[HSE06 hybrid DFT] CdIr2Sn2 in No. 164: lowest optical phonon at the zone centre (negative if imaginary) = 76.37 cm⁻¹
[MS0] HfPt6Ga in No. 123 (remark: doubtful: it includes the strain energy of another functional's geometry): energy of formation = -0.83 eV per atom
[WC] MgCdPbZnSe4 in No. 82: calculated band gap = 1.33 eV
[HISS] Rb2HgSiSe4 in No. 121: calculated band gap = 3.22 eV
[optB88-vdW] tetragonal SrTiO3 in I4/mcm: calculated smallest direct gap = 1.937 eV [measured: band gap 3.26 eV (perovskite, single crystal, 3 K, optical absorption)]
[GGA-PBEsol] SrYB2O6 in No. 148: bulk modulus = 90 GPa
[HSE06 hybrid DFT] NaLiS in P4/nmm: calculated smallest direct gap = 4.214 eV
[PET-MAD-S 1.6 (machine-learned potential)] TaNbCN in No. 164: volume = 11.3 Å³ per atom
[PET-MAD-S 1.6 (machine-learned potential)] ScNi4Au in No. 216, +2.4% uniaxial strain along [111]: lowest optical phonon at the zone centre (negative if imaginary) = 109.9 cm⁻¹
[optB88-vdW] BaBi2O4 in No. 12, at 1.5 GPa: calculated smallest direct gap = 2.676 eV
[BEEF-vdW] CaMgAg2Zn in No. 22: volume = 22.9 Å³ per atom
[GGA-PBEsol] MoPt2-type WPt2: lowest optical phonon at the zone centre (negative if imaginary) = 111.8 cm⁻¹
[HISS] VPd2Pt in No. 123: density of states within about 0.2 eV of the Fermi level = 0.392 states/eV per atom, spin polarisation near the Fermi level = 12.70 %, largest spin moment on one atom = 1.917 μB
[MACE-MPA-0 (machine-learned potential)] Cd5Mg3Se4Te4 in R3m: elastic constant C44 = 11.08 GPa, Poisson's ratio (Hill average) = 0.342, longitudinal speed of sound in a polycrystal = 3.445 km/s, transverse speed of sound in a polycrystal = 1.689 km/s, elastic Debye temperature = 177.1 K
[PBEsol+DMFT] NbW5Ta2 in No. 139: largest lasting moment of a d shell in the paramagnet = 0.029 μB, largest instantaneous moment of a d shell = 1.697 μB, mass enhancement of the quasiparticles = 1.008
[r²SCAN+D3(BJ)] BeZnSnSiAs4 in No. 82: hole mass (harmonic mean over directions) = 0.173 m_e
[PET-OMAD-S (machine-learned potential)] CaMg5P4 in No. 164: volume = 20.2 Å³ per atom
[GGA-PBEsol] B3As2Sb in Imm2: calculated smallest direct gap = 1.306 eV
[vdW-DF-cx] MgHg6Se5Te2 in No. 160: energy of formation = -0.32 eV per atom
[PET-OMat-S (machine-learned potential)] AgInGeSe4 in I-4: volume = 27.7 Å³ per atom
[HSE06 hybrid DFT] Ni2GeSi in No. 26: energy of formation = -0.41 eV per atom
[AM05] fluorite-type FeSi2: volume = 12.6 Å³ per atom [measured: FeSi2 (P4/mmm): volume 12.47 Å³/atom (diffraction)]
[PET-OMAD-S (machine-learned potential)] Mo6PtAl in No. 200: bulk modulus = 248 GPa
[LDA+SOC] FrNbN2 in Fd-3m (remark: without LO-TO splitting): top optical phonon = 1086 cm⁻¹